Computed values

According to PBE, a 2D sheet of TiSTe (remark: doubtful) has a density of states within about 0.2 eV of the Fermi level of 0.353 states/eV per atom.
According to r2SCAN, LaRu$_{2}$Ge$_{2}$ (I4/mmm, tetragonal) has a density of states within about 0.2 eV of the Fermi level of 0.433 states/eV per atom.
According to AM05, Ti$_{4}$HfCN$_{4}$ (R3m, rhombohedral) (-2.25% biaxial strain in the (0001) plane, other dimensions held) has a density of states within about 0.2 eV of the Fermi level of 0.330 states/eV per atom.
According to r2SCAN, alpha-tin (Fd$\bar{3}$m, cubic) has a density of states within about 0.2 eV of the Fermi level of 0.030 states/eV per atom, a shear modulus (Hill average) of 25.33 GPa, a Young's modulus (Hill average) of 63.45 GPa, an elastic constant C11 of 66.53 GPa, an elastic constant C12 of 30.79 GPa and an elastic constant C44 of 32.01 GPa. Experiment gives it a C11 of 69 GPa (inelastic neutron scattering), a C12 of 29 GPa (diamond) and a C44 of 36.2 GPa (gray tin). Experiment gives Sn (tetragonal, I41/amd) a shear modulus of 18.4 GPa. Experiment gives Sn (β, I41/amd) a Young's modulus of 50 GPa (298 K).
At the WC level, CoNiSi$_{4}$ (P4/mmm, tetragonal) (-1.5% biaxial strain in the (001) plane) shows a density of states within about 0.2 eV of the Fermi level of 0.186 states/eV per atom.
At the PBE+D3(BJ) level, ZrReS2Te2 (P-6m2) shows a density of states within about 0.2 eV of the Fermi level of 0.908 states/eV per atom.
According to r2SCAN, YH3 (Fm-3m) (+2.4% biaxial strain in the (001) plane) has a density of states within about 0.2 eV of the Fermi level of 0.049 states/eV per atom, an energy relative to the unstrained cell of 1.152 meV/atom and a mean in-plane stress, positive in tension of 1.340 GPa.
According to MS2, AuAg2Sn3 (Fmm2) (-3% uniaxial strain along [100]) has a density of states within about 0.2 eV of the Fermi level of 0.332 states/eV per atom, an energy relative to the unstrained cell of 6.406 meV/atom and a uniaxial stress, positive in tension of -3.361 GPa.
According to r2SCAN, tungsten pentoxide (Cmmm, orthorhombic) (+1% biaxial strain in the (001) plane) has a density of states within about 0.2 eV of the Fermi level of 0.274 states/eV per atom.
At the rVV10 level, SbBN$_{2}$ (P$\bar{6}$m2, hexagonal) shows a density of states within about 0.2 eV of the Fermi level of 0.428 states/eV per atom and a mean Fermi velocity of 3.634 10⁵ m/s.
According to PBEsol, MnCoPt$_{3}$Ni$_{3}$ (P$\bar{4}$m2, tetragonal) has a density of states within about 0.2 eV of the Fermi level of 1.019 states/eV per atom, a spin polarisation near the Fermi level of -54.68 % and a largest spin moment on one atom of 3.501 μB.
According to r2SCAN, SrFe2SnO6 (P4/mmm) (at 1.5 GPa) has a density of states within about 0.2 eV of the Fermi level of 0.275 states/eV per atom, a spin polarisation near the Fermi level of 8.54 % and a largest spin moment on one atom of 3.189 μB.
According to r2SCAN, ScAl$_{2}$ (Fd$\bar{3}$m, cubic) (on the lattice of ScCo2) has a density of states within about 0.2 eV of the Fermi level of 0.528 states/eV per atom.
According to PBE, MgIn2O4 (I4/mmm) (on the lattice of MgLa2O4) (remark: doubtful) has a density of states within about 0.2 eV of the Fermi level of 0.066 states/eV per atom.
According to PBE+U, TmLi$_{2}$In (Fm$\bar{3}$m, cubic) (remark: doubtful: the cell isn't fully relaxed) has a density of states within about 0.2 eV of the Fermi level of 2.364 states/eV per atom, a mean Fermi velocity of 0.967 10⁵ m/s, a spin polarisation near the Fermi level of -83.23 % and a largest spin moment on one atom of 1.383 μB.
At the r2SCAN level, TiSn$_{2}$S$_{3}$Se$_{3}$ (P3m1, trigonal) (-2.4% biaxial strain in the (0001) plane) shows a density of states within about 0.2 eV of the Fermi level of 0.077 states/eV per atom.